Calculations on L12 FeNi3 in Pm-3m with revPBE yield a theoretical band gap of 0.00 eV.
Calculations on In3AlGa2P6 in P31m ((0001) in-plane biaxial strain of +1%) with HSE06@PBE yield a theoretical band gap of 1.66 eV.
Calculations on InVP2Br2 in P-6m2 ((0001) in-plane biaxial strain of -1%) with PBE+D3(BJ) yield a theoretical band gap of 0.00 eV.
With PW91, we obtain for Ru3Co2Al5 in P2/m (+1% [100] uniaxial strain) a theoretical band gap of 0.00 eV.
Calculations on KLaHfZrO6 in I-4 with HSE06@PBE yield a theoretical band gap of 5.78 eV.
Calculations on wurtzite SiGe in P63mc with PBE0 yield a theoretical band gap of 1.74 eV. Experiment gives Si0.5Ge0.5 (alloy, amorphous) an optical gap of 1.45 eV (film, hydrogenated a-Si,Ge:H, about 50 at.% Ge, glow discharge, Tauc plot).
With LDA, we obtain for InAgB2C2 in P-3m1 a theoretical band gap of 0.00 eV.
With HSE06@PBE, we obtain for InGaO3 in R3c (+3% biaxial strain in the (0001) plane, other dimensions held) a theoretical band gap of 2.71 eV. Measurements on unstrained InGaO3 (β-Ga2O3 type, C2/m) find a band gap of 3.3 eV (approximate).
Calculations on α-Al ((001)-plane biaxial strain: +2%, cell clamped out of plane) with WC yield a theoretical band gap of 0.00 eV. When unstrained Al (Fm-3m) is measured, the band gap is 0 eV (a metal, no gap).
Calculations on orthorhombic GeS ((100) in-plane biaxial strain of +3%) with GW (G0W0@PBE) yield a theoretical band gap of 1.76 eV. Experiment gives unstrained GeS (Pnma) a band gap of 1.65 eV.
With r2SCAN+rVV10, we obtain for GeSi2 in Cm (+2% [010] uniaxial strain) a theoretical band gap of 0.46 eV.
Calculations on NiAuRuAl in Pmmm (pressurized to 9 GPa) with PW91 yield a theoretical band gap of 0.00 eV.
With r2SCAN, we obtain for Sn4Ta4C5Ge3 in P3m1 a theoretical band gap of 0.00 eV.
Calculations on anatase-type ZrO2 in I41/amd (-2.25% uniaxial strain along [001], other dimensions held) with PBE0@PBE yield a theoretical band gap of 6.57 eV. Experiment gives unstrained ZrO2 (P21/c) a band gap of 5.5 eV.
Calculations on Zr3Ag in Pm-3m ((001) in-plane biaxial strain of -1%) with r2SCAN yield a theoretical band gap of 0.00 eV.
Calculations on cubic CsPbBr3 in Pm-3m with r2SCAN+D3(BJ) yield a theoretical band gap of 1.96 eV.